First-principles data

With DFT (PBEsol), we obtain for LaAl2Ge2 (P-3m1) a calculated energy band gap of 0.00 eV. Experiment gives it a band gap of 0 eV (a metal, no gap).

Calculations on NaSr2YSe4 (Cmmm) with G₀W₀@r²SCAN, before the exciton yield a calculated G₀W₀ quasiparticle gap (excitonic effects neglected) of 3.76 eV.

With DFT (r2SCAN), we obtain for tetragonal RbKTbNbO$_{5}$ (P4/nmm) a mean atomic volume of 16.3 Å^3/atom.

Calculations on hexagonal intermetallic GdAuAl (P$\bar{6}$2m) with DFT (r2SCAN) yield a mean atomic volume of 21.2 Å^3/atom.

Calculations on tetragonal ordered CsInBr$_{2.5}$Cl$_{0.5}$ (I4mm) with hybrid DFT (HSE06) yield a calculated E$_{g}$ (direct) of 1.99 eV.

Calculations on Cs3Rb4PdP2 (Cmcm) with DFT (r2SCAN) yield a magnetic moment of 0.00 Bohr magnetons per atom.

With DFT (r2SCAN), we obtain for LaFe2Si2 (I4/mmm) a μ_0M_s of 0.00 T and a magnitude of the spin polarization at the Fermi level of 0.0 %.

Calculations on hexagonal Sr$_{3}$SCl$_{4}$ (P6$_{3}$mc) with DFT (r2SCAN) yield a ρ of 3.00 g/cm^3, an energy relative to the most stable decomposition products of 57 meV atom⁻¹ and a crystal binding energy relative to isolated atoms of 4.39 eV atom⁻¹.

Calculations on cubic SCl$_{5}$F (P$\bar{4}$3m) with r²SCAN+D4 yield a magnetic moment of 0.00 Bohr magnetons per atom.

Calculations on monoclinic lithium silver oxide LiAg$_{2}$O$_{4}$ (P2/m) with r²SCAN+rVV10 yield an enthalpy of formation of -0.38 eV atom⁻¹.

With r²SCANh, we obtain for orthorhombic barium thorium oxide BaThO$_{3}$ (Imma) a calculated E$_{g}$ (direct) of 5.02 eV, a ρ of 7.59 g/cm^3 and an energy relative to the most stable decomposition products of 17 meV atom⁻¹. Experiment gives BaThO3 (perovskite type) a density of 7.68 g/cm³ (X-ray cell volume).

Calculations on KPbVO4 (P21) (no spin) with DFT (r2SCAN) yield a bulk modulus B of 29 GPa.